- GeSi7C2 [R3m]: PET-MAD-S 1.6 (machine-learned potential) (remark: without LO-TO splitting) ω_max(Γ) 764 cm⁻¹
- tetragonal K2ScH5 [#123], fixed K2AlH5 cell: DD-RSH-CAM calculated bandgap 5.2 eV
- trigonal GaAl2Sb3 [#156], pressure: 8 GPa: r2SCAN (remark: without LO-TO splitting) ω_max(Γ) 372 cm⁻¹
- YTaGa [P4/nmm]: r2SCAN V/N 22 A^3/atom
- tetragonal NbRuMo2 [#123]: HSE06 elastic stiffness coefficient c13 201.9 GPa, elastic stiffness coefficient c33 402.9 GPa, elastic stiffness coefficient c44 95.71 GPa, Hill-averaged Poisson ratio 0.337, longitudinal sound velocity v_l (polycrystalline) 6.232 km s⁻¹, transverse sound velocity v_t of the polycrystalline aggregate 3.093 km s⁻¹
- monoclinic LuScNb2O8 [#8], fixed LuAlNb2O8 cell: MACE-MPA-0 (machine-learned potential) (remark: without LO-TO splitting) ω_max(Γ) 897 cm⁻¹
- rhombohedral TiS2 [#160], fixed TiSe2 cell: rVV10 calculated bandgap 0.0 eV; vs observed: unstrained TiS2 (C6, P-3m1): optical gap 0.7 eV (298 K, Ti1+xS2, x near 0)
- tetragonal SnGeSi4 [#119], under biaxial strain of -2.25% in the (001) plane: GFN1-xTB (tight binding) V/N 23 A^3/atom
- monoclinic SnPb2Si5 [#8]: PBEsol formation energy 0.3 eV atom⁻¹
- monoclinic BaSr3Mg2Sb2As2 [#8]: r2SCAN V/N 33 A^3/atom
- tetragonal Mg4HgO5 [#87]: DD-RSH-CAM calculated bandgap 3.1 eV
- monoclinic Ca2HfZrSb4 [#10]: HSEsol V/N 27 A^3/atom
- tetragonal TaFePtPd [#119]: r2SCAN lowest optical phonon frequency at Γ (imaginary shown as negative) 122.1 cm⁻¹
- B33 NiTi, under biaxial strain of -1% in the (001) plane: HSEsol V/N 13 A^3/atom; vs observed: unstrained NiTi (P21/m): volume 13.68 Å³/atom (diffraction)
- orthorhombic TiPdAu2 [#59]: MACE-MPA-0 (machine-learned potential) lowest optical phonon frequency at Γ (imaginary shown as negative) 64.12 cm⁻¹
- tetragonal Zr4CoPd [#123]: r2SCAN lowest optical phonon frequency at Γ (imaginary shown as negative) 76.43 cm⁻¹